First-principles data

Ni2Ga2Al in P-3m1 was studied in DFT (r2SCAN), where its bulk modulus B0 equals 145 GPa.
Within r2SCAN+U, AgCoAsO4 in I-4 is found to have a magnetization of 0.33 T.
Within r2SCAN+rVV10, FrGdZnPo3 in Cmcm is found to have a largest spin magnetic moment in an atom-centered sphere of 7.04 Bohr magnetons and an energy of the lowest competing magnetic order relative to the lowest altermagnetic order of -1.4 meV per magnetic atom.
Cs4KReO6 in C2/m was studied in DFT (r2SCAN), where its atomic volume equals 21 A^3/atom.
Within DFT (r2SCAN), ScRh2B3 in Cmcm is found to have an average Bader volume of Sc of 9.6 Å³, an average Bader volume of Rh of 15.1 Å³ and an average Bader volume of B of 8.1 Å³.
Experiment gives CsFe2F6 (Pnma) a volume of 15.69 Å³/atom (298 K, diffraction). Within r2SCAN+U, CsFe2F6 in C2/m is found to have an atomic volume of 16 A^3/atom.
Within DFT (r2SCAN), ordered BaMg0.8Zn0.2 in P4/mmm is found to have an interband imaginary permittivity ε″ at 3 eV of 7.1 and an interband imaginary permittivity ε″ at 5 eV of 2.2.
Within DFT (r2SCAN), Li2HgGeO4 in I-42m is found to have an E_form of -1.7 eV atom⁻¹.
PrNdZn2Sb2O2 in P4mm was studied in r2SCAN shifted to the HSE06 gap, where its n(E ⊥ c) at 589 nm equals 3.84 and its index of refraction along c at a wavelength of 589 nm equals 3.49.
K4PtP2S8 in P-1 was studied in r2SCAN+rVV10, where its cohesive energy with SOC equals 3.71 eV atom⁻¹.
C20H28Br2N8 in P-1 was studied in r2SCAN+rVV10, where its E_form equals 0.0 eV atom⁻¹.
Mn6O7F5 in P1 was studied in r2SCAN+U, where its me* (10° from [1−10]) equals 1.1 m0, its me* at 11° from the ab-plane normal equals 3.9 m0 and its me* (9° from [110]) equals 15 m0.
Within DFT (r2SCAN), Zr2SnN in R-3m is found to have a N(EF) with SOC of 0.45 per eV per atom.
NH4Li2Be2F7 in Pnma was studied in DFT (r2SCAN), where its ⟨q_Bader⟩(Li) equals 0.91 e, its ⟨q_Bader⟩(Be) equals 1.78 e, its ⟨q_Bader⟩(N) equals -1.13 e, its ⟨q_Bader⟩(H) equals 0.51 e and its ⟨q_Bader⟩(F) equals -0.90 e.
Within DFT (r2SCAN), recoil-free γ-ray resonance absorption by ruthenium-99 in CaRuRhSi2 in I-4m2 is found to have a δ(Ru) relative to metallic Ru of -0.33 mm/s, a quadrupolar coupling constant at the Ru nucleus of 0.29 mm/s, a Vzz(Ru) of 3.71 ×10²¹ V/m² and an asymmetry parameter of the electric field gradient at Ru of 0.00.
Within DFT (r2SCAN), Rb6MgF8 in Fm-3m is found to have a Vzz(Rb) of 8.53 ×10²¹ V/m², an asymmetry parameter of the electric field gradient at Rb of 0.64, an unsigned quadrupole coupling constant (QCC) of Rb of 27.5 MHz, a Rb NQR frequency ν_NQR (highest line) of 14.7 MHz and a Vzz(Mg) of 0.00 ×10²¹ V/m².
Within r2SCAN+U shifted to the HSE06 gap, Ba2CoSi2O7 in P-421m is found to have a refractive index in the long-wavelength limit of 1.71, an optical dielectric constant of 2.92, a refractive index n (λ = 589 nm) of 1.73, a long-wavelength Δn of 0.004, a birefringence at a wavelength of 589 nm of 0.003 and a V-number of 53.
Within DFT (r2SCAN), NbRu6In5 in Cmmm is found to have a ρ × λ (worst axis) of 15.6 ×10⁻¹⁶ Ω m².
Within r2SCAN+rVV10 shifted to the HSE06 gap, Na3Y3NpSe8 in R-3m is found to have a refractive index in the long-wavelength limit of 2.35, an optical dielectric constant of 5.50, a refractive index n (λ = 589 nm) of 2.51, a long-wavelength Δn of 0.176, a birefringence at a wavelength of 589 nm of 0.246 and a threshold energy for direct absorption of 1 per micrometer of 2.56 eV.
Within DFT (r2SCAN), La3NiSn3 in C2/m is found to have an average Bader volume of La of 25.7 Å³, an average Bader volume of Ni of 19.8 Å³ and an average Bader volume of Sn of 33.6 Å³.
ScCoSb in F-43m was studied in DFT (r2SCAN), where its rigidity modulus equals 61.0 GPa, its modulus of elasticity in tension equals 150 GPa, its negative ratio of transverse to axial strain equals 0.23, its ρ equals 6.60 g/cc, its bulk modulus B equals 93.8 GPa and its elastic anisotropy index Aᵁ equals 0.02.
Within r2SCAN+rVV10, Sr(H2SO4)(HSO4)2 in P-1 is found to have an elastic modulus c45 of -5.1 GPa, an elastic modulus c46 of 3.1 GPa and an elastic modulus c56 of -3.3 GPa.
Li3Co(BO3)2 in P-1 was studied in hybrid DFT (HSE06), where its largest absolute integrated magnetization in any Co atomic sphere equals 2.93 Bohr magnetons and its largest absolute integrated magnetization in any O atomic sphere equals 0.14 Bohr magnetons.
La3OsO8 in P-1 was studied in DFT (r2SCAN), where its per-atom electron population of the occupied La(5d) states equals 1.1, its barycentre of the filled part of the La 5d band referenced to the valence band edge Ev equals -3.18 eV, its per-atom electron population of the occupied La(4f) states equals 0.2, its barycentre of the filled part of the La 4f band referenced to the valence band edge Ev equals -2.26 eV, its per-atom electron population of the occupied Os(5d) states equals 4.8 and its barycentre of the filled part of the Os 5d band referenced to the valence band edge Ev equals -6.28 eV.